DFT results

VRuIrGa (F-43m), (110) surface, 8.5 Å film by PBEsol+DMFT → largest long-lived d-shell local moment in the paramagnetic state 0.517 μB, max. d-shell μ_inst 1.900 μB, quasiparticle mass enhancement factor m*/mb 1.306
Fe7Pt6 (R-3m), (10-11) facet, thickness t = 4.1 Å by GGA-PBEsol → specific surface energy 2.25 J m⁻²
ZrCu5 (P6/mmm), neutral missing Cu atom (v_Cu) (12-fold site), 36-site supercell, μ_Cu at the Cu-rich limit by PET-MAD-S 1.6 (machine-learned potential) → formation energy E_f 1.32 eV
lutetium orthoniobate (C2/m), (0 0 1) facet, thickness t = 13.5 Å by HSE → specific surface energy 1.05 J m⁻²
YIr2P2, (100) film, about 8 Å thick (on the ordered crystal's own axes), with Rh for the outermost Ir by HSE → density of states N(E) averaged over approximately EF ± 0.2 eV 0.240 states/eV per atom
Fe2Pt3Ni3 (I4122), neutral Fe antisite on the Pt site (Fe_Pt) (next to 4 Fe, 4 Ni and 4 Pt), 32-site supercell, all Δμ = 0 relative to the elemental phases by r²SCAN → formation energy E_f 0.32 eV
YAu6Al (C2/m), (0 1 0) facet, thickness t = 4.3 Å by GGA-PBEsol → specific surface energy 1.08 J m⁻²
Ag3Te (P63/mmc) by WC → density of states N(E) averaged over approximately EF ± 0.2 eV 0.207 states/eV per atom
Ti3Zn2Ga (P4/mmm), (1 1 0) facet, thickness t = 5.9 Å by r2SCAN+D3(BJ)+SOC (remark: doubtful: it includes the strain energy of another functional's geometry) → specific surface energy 2.14 J m⁻²
HfTa2Nb2 (R-3m), neutral missing Nb atom (v_Nb), 35-site supercell by HSE → density of states N(E) averaged over approximately EF ± 0.4 eV 0.972 states/eV per atom
Mg2NbN3 (C2/c) by MS1 → CBM effective mass 0.64 m_0
Cd3Hg3S5Se (P1), Al replacing Hg (Al_Hg) (site 1 of 3), substitution level 1/9 by r2SCAN-L (remark: doubtful: it includes the strain energy of another functional's geometry) → ΔE_sub -2.09 eV
Au3Ag12Cu (P4/mmm), Ni replacing Au (Ni_Au) (site 1 of 2), substitution level 1/6 by HSE → density of states N(E) averaged over approximately EF ± 0.4 eV 0.257 states/eV per atom
RhPt2B (Pmmn), (1 0 0) facet, thickness t = 8.3 Å by GGA-PBEsol (remark: doubtful: the cells may differ in a second way, such as a distortion that only some of them made, so their differences needn't come from the stated change) → specific surface energy 2.17 J m⁻²
cubic Mn2FeGa, (1 1 0) facet, thickness t = 4.0 Å by PBEsol+SOC → density of states N(E) averaged over approximately EF ± 0.2 eV 1.422 states/eV per atom, largest local spin magnetic moment μ_spin 2.920 μB, largest orbital moment magnitude on any atom 0.053 μB
Ti3GaC (P4/mbm), (1 0 0) facet, thickness t = 8.7 Å by HISS → theoretical Eg 0.00 eV
dizinc titanate (P4322), P replacing Zn (P_Zn) (4-fold site), substitution level 1/8 by GGA-PBEsol → theoretical E_LUMO − E_HOMO 0.000 eV
ZrMnP (Pnma), Hf replacing Zr (Hf_Zr), 25% Hf doping by HSE → density of states N(E) averaged over approximately EF ± 0.4 eV 0.361 states/eV per atom, spin polarization near the Fermi level -1.68 %, M_tot per cell 9.296 μB, largest local spin magnetic moment μ_spin 3.017 μB
nickel tungsten oxide (P2/c) by vdW-DF (remark: not the ground state) → largest local spin magnetic moment μ_spin 1.564 μB [lab value: ordered moment 2.25 μB (for Ni, by neutron diffraction, on a single crystal)]
Mg9LaY2 (C2/m), neutral Mg antisite on the Y site (Mg_Y), 36-site supercell, all Δμ = 0 relative to the elemental phases by PET-OMat-S (machine-learned potential) → formation energy E_f 0.29 eV
α-TeVO4 (P21/c), (001) surface, 18.1 Å film by r2SCAN+rVV10 → net spin moment 0.17 μ_B/atom
W7Cr6 (R-3m), (10-11) facet, thickness t = 8.2 Å by HSE → theoretical Eg 0.00 eV
RuRhCoAl (P3m1), (11-20) facet, thickness t = 5.4 Å by DFT-LDA (remark: doubtful: it includes the strain energy of another functional's geometry) → specific surface energy 2.69 J m⁻²
MgNi4Ag4 (I4/mmm) by r²SCAN → net spin moment 0.21 μ_B/atom
MgScRhPd (F-43m), (1 1 0) facet, thickness t = 6.7 Å by r²SCAN → specific surface energy 1.48 J m⁻²
AgBiTe2 (R-3m) by GGA-PBEsol → density of states N(E) averaged over approximately EF ± 0.4 eV 0.238 states/eV per atom
triclinic CaGe2O5, Si replacing O (Si_O) (site 1 of 5), substitution level 1/20 by r²SCAN → ΔE_sub 5.90 eV
tetragonal cesium strontium chloride by r²SCAN → atomic volume 35.6 Å^3/atom
ordered Ba2Sn0.5Ge0.5Bi2 (Cm) by rVV10 → theoretical Eg 0.00 eV
Ir2CoPt (P4mm), (110) surface, 5.7 Å film by r²SCAN (remark: doubtful) → net spin moment 0.56 μ_B/atom
Ag3BrI2 (Imm2) by PET-OMAD-S (machine-learned potential) (remark: without LO-TO splitting) → highest-frequency Γ mode without LO–TO splitting 132 cm⁻¹
Heusler NbCo2Al (Fm-3m), Bi substituting for Co, 1 in 16 by r²SCAN → unit-cell edge length a 6.022 angstrom, average bond length at the dopant site (8 nearest neighbors) 2.779 angstrom, atomic volume change ΔΩ/Ω0 4.708 %